Simulation summary

formula	space group	system	experimental value	method	remark	result
umangite (Cu3Se2)	-	(1 0 0)-oriented surface, film thickness 6.2 Å	-	GGA-PBEsol	-	density of states within about 0.2 eV of the Fermi level 0.716 states/eV per atom
HfTiS4	Pc	-	-	GGA-PBE	doubtful	mean electron mass 1.32 electron masses
Ga3NAs2	Imm2	(1 0 0)-oriented surface, film thickness 5.6 Å	-	MACE-MPA-0 (machine-learned potential)	-	surface energy 0.48 J/m²
HfTiC2	R-3m	substitutional Ag impurity at the Ti site (AgTi), 1 out of 7	-	LAK	-	density of states within about 0.4 eV of the Fermi level 0.180 states/eV per atom
GeSi8C3	P3m1	neutral Si-site vacancy (VSi) (site 8 of 8), relative to the pure elements, supercell of 36 atoms	-	GGA-PBE	doubtful: it includes the strain energy of another functional's geometry	defect formation energy -0.61 eV
Ga2AlSb3	P3m1	(11-20)-oriented surface, film thickness 6.5 Å	-	r²SCAN	-	ionization potential 4.84 eV
Pd	-	neutral O interstitial (O_i), supercell size: 27 atoms	-	GGA-PBE	doubtful	density of states within about 0.4 eV of the Fermi level 1.474 states/eV per atom
zinc-blende SiGe	-	(1 1 0)-oriented surface, d_slab = 13.7 Å, hydrogen termination	-	rSCAN	-	calculated smallest direct gap 1.140 eV
In2GaAlAs4	Cm	(0 1 0)-oriented surface, film thickness 8.4 Å	-	GGA-PBE	-	surface energy 0.50 J/m²
TaCoSb	F-43m	-	-	GGA-PBE	-	lattice constant a 5.967 Å
CdHg2Te3	Cm	substitutional Zn impurity at the Cd site (ZnCd), 1 out of 5	-	DFT-LDA	-	calculated gap between filled and empty levels 0.000 eV
Cs2NiF6	Fm-3m	(1 1 0)-oriented surface, film thickness 6.2 Å	-	GGA-PBE	-	electron affinity 5.40 eV
NbWAlC	P-6m2	neutral Al-site vacancy (VAl) (next to 6 Al and 6 Nb), supercell size: 32 atoms	-	r²SCAN	-	mean outward shift of the defect site's first shell of neighbours -0.011 Å; largest shift of a host atom 0.082 Å
Li3CaMnN3	R-3	substitutional Sb impurity at the Ca site (SbCa), 1 out of 4	-	GGA-PBE	-	calculated gap between filled and empty levels 0.000 eV
CuNi3	-	(111)-oriented film, around 8 angstroms thick, outermost copper swapped out for cobalt	-	r²SCAN	-	net moment 0.77 μB per atom
Zn3SeTe2	I-4m2	neutral Se-site vacancy (VSe), supercell size: 30 atoms	-	PBEsol+D3(BJ)	-	calculated widest gap near the Fermi level 1.688 eV; calculated gap between filled and empty levels 1.688 eV
ZrSn2S3Se3	Cm	-	-	r2SCAN+D3(BJ)	-	mean electron mass 0.76 electron masses
LaSbTe	P4/nmm	-	-	GGA-PBE	-	energy of formation -1.28 eV per atom
tetragonal LaC2	I4/mmm	(1 1 0)-oriented surface, film thickness 11.2 Å	-	GGA-PBE	-	density of states within about 0.2 eV of the Fermi level 0.375 states/eV per atom
HfTa2Ge4Si2	P2	-	-	GGA-PBEsol	-	volume 15.8 Å³ per atom
trirutile-type MgTa2O6	-	(0 0 1)-oriented surface, film thickness 9.2 Å	-	SevenNet-l3i5 (machine-learned potential)	-	surface energy 1.83 J/m²
TaW2C3	P-6m2	neutral W-site vacancy (VW), relative to the pure elements, supercell of 24 atoms	-	GGA-PBEsol	-	defect formation energy 6.39 eV
rock-salt CdO	-	-	volume = 12.94 Å³/atom (diffraction)	PBE+D3(BJ)	-	volume 13.4 Å³ per atom
In2Ga2As3Sb	R3m	substitutional Sn impurity at the In site (SnIn) (next to 4 As), 1 out of 8	-	r²SCAN	doubtful: it includes the strain energy of another functional's geometry	substitution energy 1.02 eV
Na2Li4MnCl8	I4/mmm	-	-	RPBE	doubtful: it includes the strain energy of another functional's geometry	energy of mixing from Na6MnCl8 and Li6MnCl8 in the Fm-3m structure 24.95 meV/atom
GeSSe	P3m1	2D slab, 1 ML	-	DFT-LDA	-	energy of formation -0.19 eV per atom
Na3Ba3Bi2P	P-6	-	-	GGA-PBEsol	-	hole mass (harmonic mean over directions) 0.187 m_e; shear modulus (Hill average) 19.42 GPa; Young's modulus (Hill average) 47.59 GPa; highest zone-centre vibration of the computed cell 178.5 cm⁻¹; energy of mixing from NaBaP and NaBaBi in the P-62m structure 18.44 meV/atom; Poisson's ratio (Hill average) 0.225
BaMn2Sb2	I4/mmm	substitutional Sr impurity at the Ba site (SrBa), 1 out of 5	-	GGA-PBE	doubtful: it includes the strain energy of another functional's geometry	substitution energy 0.34 eV
C54 TiSi2	Fddd	substitutional W impurity at the Ti site (WTi), 1 out of 12	-	WC	-	density of states within about 0.4 eV of the Fermi level 0.318 states/eV per atom
ZrTiSi2	P21/m	(0 1 0)-oriented surface, film thickness 3.7 Å	-	GGA-PBE	-	density of states within about 0.2 eV of the Fermi level 0.721 states/eV per atom
TiMo2	Fmmm	(0 0 1)-oriented surface, film thickness 19.7 Å	-	r²SCAN	doubtful: it includes the strain energy of another functional's geometry	surface energy 2.74 J/m²
SiGe7	P-43m	-	-	GGA-PBE	-	energy of mixing from Si and Ge in the Fd-3m structure 11.40 meV/atom